First-principles data

Q: What does PBEsol give for rhombohedral Tl<sub>2</sub>PbO<sub>2</sub> (R-3m)?
A: The volume is 20.5 Å³/atom.

Q: What does r2SCAN give for cubic MgRuGa<sub>2</sub> (Fm-3m) (spin-unpolarized)?
A: The volume is 14.8 Å³/atom.

Q: What does r2SCAN give for cubic Au<sub>2</sub>Ga<sub>3</sub>Sn (Pn-3m)?
A: The volume is 20.7 Å³/atom.

Task: estimate the HSE06 result for tetragonal K<sub>2</sub>BeF<sub>4</sub> (I-4).
Answer: volume 18.7 Å³/atom
When K2BeF4 (Pnma) is measured, the volume is 14.41 Å³/atom (diffraction).

Task: estimate the r2SCAN result for LaAgGa (Imm2).
Answer: volume 23.6 Å³/atom

Task: estimate the PBE result for hexagonal NaBaP (P-62m).
Answer: volume 28.7 Å³/atom
In experiments on NaBaP (P-62m), the volume is 28.37 Å³/atom (diffraction).

Q: What does r2SCAN give for trigonal Rb<sub>2</sub>Ga<sub>4</sub>O<sub>7</sub> (P-31m)?
A: The volume is 12.4 Å³/atom.

Task: estimate the r2SCAN result for tetragonal Zr<sub>10</sub>Fe<sub>10</sub>Si<sub>10</sub>H<sub>9</sub> (P-4).
Answer: volume 12.4 Å³/atom